| compound | space group | system | theory | result | experiment |
|---|---|---|---|---|---|
| Ni4SrO8 | No. 166 | Ge_{O} defect (site 2 of 2), 1/16 substitution | r²SCAN | a-axis lattice constant 5.775 angstrom; cell parameter along the c axis 17.64 angstrom; doped-site bond distance d_avg, averaged over the 3 nearest neighbours 1.838 angstrom; relative change in volume per atom 0.140 % | - |
| fluorite-type mercuric fluoride | - | Zn_{Hg} defect, 1/16 substitution | r²SCAN | a-axis lattice constant 5.537 angstrom; doped-site bond distance d_avg, averaged over the 8 nearest neighbours 2.313 angstrom; relative change in volume per atom -0.528 % | - |
| orthorhombic AgCNS | No. 58 | Zn_{Ag} defect, 1/8 substitution | r²SCAN | a-axis lattice constant 6.988 angstrom; b 11.22 angstrom; cell parameter along the c axis 4.092 angstrom; avg. dopant–NN distance 2.016 angstrom; relative change in volume per atom -1.111 % | - |
| wurtzite-stannite copper cadmium germanium sulfide | No. 31 | Hg_{Cd} defect, 1/4 substitution | r²SCAN | a-axis lattice constant 7.700 angstrom; b 6.538 angstrom; cell parameter along the c axis 6.299 angstrom; doped-site bond distance d_avg, averaged over the 4 nearest neighbours 2.571 angstrom; relative change in volume per atom 0.141 % | - |
| stillwellite-type lead borophosphate | - | - | r²SCAN | a-axis lattice constant 6.929 angstrom; cell parameter along the c axis 6.876 angstrom | a = 6.851, c = 6.821 Å (diffraction) |
| WTaS3Se | No. 6 | Cl_{S} defect (site 6 of 6), 1/12 substitution | r2SCAN+D3(BJ) | a-axis lattice constant 5.685 angstrom; b 3.275 angstrom; cell parameter along the c axis 12.45 angstrom; doped-site bond distance d_avg, averaged over the 3 nearest neighbours 2.515 angstrom; relative change in volume per atom 0.038 % | - |
| InNbO4 (indium niobate) | No. 13 | Bi_{Nb} defect, 1/4 substitution | HSE | a-axis lattice constant 4.868 angstrom; b 5.820 angstrom; cell parameter along the c axis 5.190 angstrom; doped-site bond distance d_avg, averaged over the 6 nearest neighbours 2.086 angstrom; relative change in volume per atom 2.000 % | - |
| Nb3MoN4 | Amm2 | - | r²SCAN | a-axis lattice constant 2.937 angstrom; b 5.715 angstrom; cell parameter along the c axis 10.16 angstrom | - |
| TiTaWAl | F-43m | - | r²SCAN | a-axis lattice constant 6.396 angstrom; crystal density 11.16 g/cm3; mean nearest-neighbour distance 2.769 angstrom; min. internuclear distance 2.769 angstrom | - |
| Mg2Ca7N6 | No. 12 | O_{N} defect (5-fold site), 1/12 substitution | HSE | a-axis lattice constant 6.056 angstrom; b 12.60 angstrom; cell parameter along the c axis 6.400 angstrom; doped-site bond distance d_avg, averaged over the 5 nearest neighbours 2.377 angstrom; relative change in volume per atom -0.096 % | - |
| AsTe2 | No. 4 | - | r2SCAN+D3(BJ) | a-axis lattice constant 4.484 angstrom; b 11.28 angstrom; cell parameter along the c axis 7.586 angstrom | - |
| Bi2Se3 (bismuth selenide) | No. 2 | - | r²SCAN | a-axis lattice constant 4.165 angstrom; b 7.393 angstrom; cell parameter along the c axis 10.38 angstrom | - |
| HfSnPt2Se8 | C2/m | - | r2SCAN+rVV10 | a-axis lattice constant 23.79 angstrom; b 3.745 angstrom; cell parameter along the c axis 6.566 angstrom | - |
| Al3Pd4Y | No. 166 | Ga_{Al} defect (7-fold site), 1/12 substitution | r²SCAN | a-axis lattice constant 4.282 angstrom; cell parameter along the c axis 25.20 angstrom; doped-site bond distance d_avg, averaged over the 7 nearest neighbours 2.663 angstrom; relative change in volume per atom -0.002 % | - |
| TaPd2 | Immm | Al substituting for Pd, 1 in 18 | r²SCAN | a-axis lattice constant 2.840 angstrom; b 3.897 angstrom; cell parameter along the c axis 8.426 angstrom; doped-site bond distance d_avg, averaged over the 12 nearest neighbours 2.801 angstrom; relative change in volume per atom 0.049 % | - |
| Hf2ZrN2 | R3m | H substituting for N (next to 3 Hf and 3 Zr), 1 in 14 | r²SCAN | a-axis lattice constant 3.222 angstrom; cell parameter along the c axis 23.40 angstrom; doped-site bond distance d_avg, averaged over the 6 nearest neighbours 2.333 angstrom; relative change in volume per atom 0.002 % | - |
| kesterite CZTSe | No. 82 | Y_{Sn} defect, 1/4 substitution | r²SCAN | a-axis lattice constant 5.691 angstrom; cell parameter along the c axis 11.53 angstrom; doped-site bond distance d_avg, averaged over the 4 nearest neighbours 2.712 angstrom; relative change in volume per atom 0.950 % | - |
| InIr2O6 | No. 162 | - | r²SCAN | a-axis lattice constant 5.154 angstrom; cell parameter along the c axis 4.558 angstrom | - |
| Ga2GeO5 | Pnnm | Se substituting for O (site 2 of 4), 1 in 20 | HSE | a-axis lattice constant 8.573 angstrom; b 8.218 angstrom; cell parameter along the c axis 5.760 angstrom; doped-site bond distance d_avg, averaged over the 3 nearest neighbours 2.424 angstrom; relative change in volume per atom 2.815 % | - |
| V2WRh | P4/mmm | - | r²SCAN | a-axis lattice constant 3.043 angstrom; cell parameter along the c axis 6.055 angstrom | - |
| GaPt4Sc5 | No. 123 | - | r²SCAN | a-axis lattice constant 3.305 angstrom; cell parameter along the c axis 16.43 angstrom | - |
| CdPbSe2 | No. 160 | Sb_{Se} defect (3-fold site), 1/14 substitution | r2SCAN+rVV10 | a-axis lattice constant 4.245 angstrom; cell parameter along the c axis 23.20 angstrom; doped-site bond distance d_avg, averaged over the 3 nearest neighbours 2.807 angstrom; relative change in volume per atom 1.206 % | - |
| γ-magnesium orthogermanate | - | Cd_{Mg} defect, 1/16 substitution | r²SCAN | a-axis lattice constant 8.292 angstrom; doped-site bond distance d_avg, averaged over the 6 nearest neighbours 2.225 angstrom; relative change in volume per atom 1.616 % | - |
| Al2CuNi3Hf2 | No. 156 | - | r²SCAN | a-axis lattice constant 4.085 angstrom; cell parameter along the c axis 7.972 angstrom | - |
| GaSc6YN8 | No. 25 | - | r²SCAN | a-axis lattice constant 4.533 angstrom; b 4.545 angstrom; cell parameter along the c axis 9.053 angstrom | - |
| Cd4S3Te | No. 8 | - | HSE | a-axis lattice constant 7.407 angstrom; b 4.276 angstrom; cell parameter along the c axis 14.25 angstrom; crystal density 5.033 g/cm3; mean nearest-neighbour distance 2.579 angstrom; average distance from Te to its 4 nearest neighbors 2.775 angstrom | - |
| CdHg4Se3Te2 | Cm | - | r²SCAN | a-axis lattice constant 14.89 angstrom; b 4.500 angstrom; cell parameter along the c axis 10.97 angstrom | - |
| Al2ZnCu2 | No. 59 | - | r²SCAN | a-axis lattice constant 4.076 angstrom; b 4.084 angstrom; cell parameter along the c axis 8.645 angstrom; crystal density 5.688 g/cm3; mean nearest-neighbour distance 2.471 angstrom; average distance from Al to its 10 nearest neighbors 2.681 angstrom | - |
| Ni2CoMn | No. 123 | Fe_{Co} defect, Fe doping level: 12.5% | GGA-PBEsol | a-axis lattice constant 3.459 angstrom; cell parameter along the c axis 3.549 angstrom; doped-site bond distance d_avg, averaged over the 12 nearest neighbours 2.477 angstrom; relative change in volume per atom 0.385 % | - |
| SrTe3 | P-421m | - | GGA-PBEsol | a-axis lattice constant 7.764 angstrom; cell parameter along the c axis 4.144 angstrom; crystal density 6.254 g/cm3; mean nearest-neighbour distance 3.022 angstrom; min. internuclear distance 2.879 angstrom | - |
| Ga2Au2Sb | No. 194 | - | r²SCAN | a-axis lattice constant 4.321 angstrom; cell parameter along the c axis 12.96 angstrom; crystal density 10.38 g/cm3; mean nearest-neighbour distance 2.662 angstrom; min. internuclear distance 2.599 angstrom | - |
| K2H2AlOF5 | Cmcm | Ge substituting for Al, 1 in 4 | HSE | a-axis lattice constant 9.724 angstrom; b 8.060 angstrom; cell parameter along the c axis 7.675 angstrom; doped-site bond distance d_avg, averaged over the 6 nearest neighbours 1.990 angstrom; relative change in volume per atom 3.324 % | - |